Q: What does DFT (r2SCAN) give for CsCu2Se3 in Cmcm?
A: The average volume per atom is 26.8 A^3/atom.

Q: What does DFT (r2SCAN) give for PrFe2Si2 in I4/mmm (NM calculation)?
A: The enthalpy of formation is -0.42 eV/atom.

Q: What does hybrid DFT (HSE06) give for LiAlO2 in P63mc?
A: The calculated band gap is 8.41 eV.

Task: estimate the hybrid DFT (HSE06) result for RbGeF3 in R3c.
Answer: calculated minimum direct band gap 6.04 eV

Task: estimate the PBEsol, at 300 K with vibrations result for SrMoO4 in P-4.
Answer: atomic volume at room temperature with phonon contributions (PBEsol) 14.97 A^3/atom
When SrMoO4 (I41/a) is measured, the volume is 14.55 Å³/atom (diffraction).

Q: What does r2SCAN+rVV10 give for CdTe in P4/nmm (no spin)?
A: The average volume per atom is 31.1 A^3/atom.
Experiment gives CdTe (F-43m) a volume of 34.01 Å³/atom (diffraction).

Task: estimate the r2SCAN+rVV10 result for Na2BaSb2 in I4/mmm.
Answer: average volume per atom 32.4 A^3/atom

Task: estimate the r2SCAN+rVV10 result for CsIO3 in R3m.
Answer: net magnetization 0.00 μ_B/atom

Q: What does r2SCAN0 give for δ-aluminum oxyhydroxide in Pmn21?
A: The average volume per atom is 6.9 A^3/atom.
Experimentally, it has a volume of 7.05 Å³/atom (diffraction).

Q: What does DFT (r2SCAN) give for HfSeS in R-3m?
A: The enthalpy of formation is -1.67 eV/atom.

Task: estimate the r2SCAN+rVV10 result for MoTcN10Cl4 in Cm.
Answer: maximum local magnetic moment 0.09 μB, magnetisation μ_0M 0.01 T, magnitude of the spin polarisation of the Fermi-level density of states 12 % and min(E_non-FM) − E_FM 8 meV per magnetic atom

Q: What does DFT (r2SCAN) give for PbHgO2 in R-3m?
A: The enthalpy of formation is -0.75 eV/atom.

Task: estimate the DFT (r2SCAN) result for potassium calcium fluoride in Pm-3m.
Answer: density ρ 2.63 g/cm3, formation energy ΔE_cp relative to the most competing phases 30 meV per atom and E_coh per atom 4.80 eV/atom
Measurements on KCaF3 (Pnma) find a density of 2.67 g/cm³ (single crystal, laser host, lightly Yb-doped).

Task: estimate the a study of an altermagnet's splitting in HSE06 (with r2SCAN's k-mesh correction) result for LiCuMnS2 in Fdd2.
Answer: mean AM spin splitting at the HSE06 level 0.077 eV

Task: estimate the DFT (r2SCAN) result for Sr2Bi2O5 in Pnma.
Answer: calculated minimum direct band gap 2.72 eV

Task: estimate the DFT (r2SCAN) result for GdGa in Cmcm.
Answer: maximum local magnetic moment 7.25 μB, magnetisation μ_0M 1.83 T, magnitude of the spin polarisation of the Fermi-level density of states 16 % and min(E_non-FM) − E_FM 6 meV per magnetic atom
Experimentally, GdGa (Cmcm) has an ordered moment of 6.7 μB (for Gd, give or take 0.4, at 3.6 K, by neutron diffraction, on a powder).